{"formula": "Co₃MoW₂", "sg": "No. 25", "case": "-1.2% biaxial strain in the (010) plane", "xc": "HISS", "theoretical band gap E_g [eV]": 0.00}
{"formula": "C₁₂H₁₂Cl₄N₂Ni", "sg": "No. 2", "case": "on the lattice of C12H12Cl4N2Pd", "xc": "r2SCAN+rVV10", "theoretical band gap E_g [eV]": 0.71}
{"formula": "PbCu₈Ca₄GeAs₆", "sg": "No. 121", "xc": "HSE06", "theoretical band gap E_g [eV]": 0.00}
{"formula": "Ag₃CuTi₄Zr₄", "sg": "No. 8", "xc": "MS-PBEl", "theoretical band gap E_g [eV]": 0.00}
{"formula": "Tl₂Ni₃SeS", "sg": "No. 160", "case": "on the lattice of Pd3Tl2SeS", "xc": "BLYP", "theoretical band gap E_g [eV]": 0.00}
{"formula": "NiZr₂Si₃", "sg": "No. 194", "xc": "HSE06", "theoretical band gap E_g [eV]": 0.00}
{"formula": "InB₂N₃", "sg": "No. 187", "xc": "rVV10", "theoretical band gap E_g [eV]": 0.00}
{"formula": "CdLiI₃", "sg": "No. 12", "case": "-1.6% uniaxial strain along [100]", "xc": "PBEsol+D3", "theoretical band gap E_g [eV]": 2.56}
{"formula": "CO₂", "sg": "No. 136", "case": "at 0.5 GPa", "xc": "PBEsol0", "theoretical band gap E_g [eV]": 9.05}
{"formula": "Lu2CN2O2", "sg": "P63/mmc", "case": "on the lattice of In2CN2O2", "xc": "PBEsol", "theoretical band gap E_g [eV]": 3.91}
{"formula": "SnTlCsF₆", "sg": "No. 149", "xc": "PBEsol0", "theoretical band gap E_g [eV]": 6.87}
{"formula": "Mo₂Si₃", "sg": "No. 116", "xc": "PBEsol", "theoretical band gap E_g [eV]": 0.00}
{"formula": "Sn₄ZnCo₂", "sg": "No. 166", "xc": "HSE06", "theoretical band gap E_g [eV]": 0.00}
{"formula": "TiZrK₂O₆", "sg": "No. 8", "case": "-0.8% uniaxial strain along [100]", "xc": "DD-r2SCANH", "theoretical band gap E_g [eV]": 4.90}
{"formula": "AlInCl₆", "sg": "No. 5", "xc": "HSE06+D3", "theoretical band gap E_g [eV]": 5.31}
{"formula": "InCdLiSe₃", "sg": "No. 8", "case": "+3% biaxial strain in the (010) plane", "xc": "PBEsol+D3(BJ)", "theoretical band gap E_g [eV]": 0.92}
{"formula": "Fe₂As₂TeSe", "sg": "No. 2", "xc": "revM11", "theoretical band gap E_g [eV]": 6.10}
{"formula": "Ga₃PBi₂", "sg": "No. 123", "xc": "PBEsol", "theoretical band gap E_g [eV]": 0.00}
{"formula": "In₂CuAu₂Ag", "sg": "No. 156", "case": "on the lattice of NiAu2CuIn2", "xc": "vdW-DF2", "theoretical band gap E_g [eV]": 0.00}
{"formula": "Cr4ZrSe8", "sg": "P-3m1", "xc": "OFR2", "theoretical band gap E_g [eV]": 0.00}
{"formula": "CdSnSeTe", "sg": "No. 11", "case": "on the lattice of SnGeSeTe", "xc": "LDA", "theoretical band gap E_g [eV]": 0.00}
{"formula": "Fe₃Cr", "sg": "No. 223", "xc": "HSE06", "remark": "doubtful", "theoretical band gap E_g [eV]": 0.00}
{"formula": "MgYPd4SnPb", "sg": "C2/m", "case": "at 20 GPa", "xc": "r2SCAN", "theoretical band gap E_g [eV]": 0.00}
{"formula": "NiBaO₃", "sg": "No. 186", "case": "+2% biaxial strain in the (10-10) plane, other dimensions held", "xc": "DD-PBE0", "theoretical band gap E_g [eV]": 2.95}
{"formula": "Zn₂TeSO₈", "sg": "No. 115", "xc": "HSE06", "theoretical band gap E_g [eV]": 4.47}
{"formula": "Al₅Ga₂P₄As₃", "sg": "No. 160", "xc": "optPBE-vdW", "theoretical band gap E_g [eV]": 1.32}
{"formula": "Cd₃Ru₂Y", "sg": "No. 191", "case": "at 20 GPa", "xc": "PBEsol", "theoretical band gap E_g [eV]": 0.00}
{"formula": "3R-AlCuO₂", "case": "+1% uniaxial strain along [0001]", "xc": "HSE06", "theoretical band gap E_g [eV]": 3.38}
{"formula": "Kr", "sg": "No. 229", "xc": "SCAN0", "theoretical band gap E_g [eV]": 9.78, "measured": "Kr (Fm-3m): optical gap 10.17 eV (n=1 exciton in vacuum-ultraviolet absorption)"}
{"formula": "Ga3AlAs3Sb", "sg": "R3m", "case": "-1.2% biaxial strain in the (0001) plane", "xc": "HSE06", "theoretical band gap E_g [eV]": 0.72}
{"formula": "C5H13Cl3N2Zn", "sg": "P21", "case": "at 8 GPa", "xc": "r2SCAN+D3(BJ)", "theoretical band gap E_g [eV]": 6.13}
{"formula": "C₂₆H₁₂F₆P₂S₄", "sg": "No. 2", "xc": "HSE06+D3(BJ)", "theoretical band gap E_g [eV]": 1.68}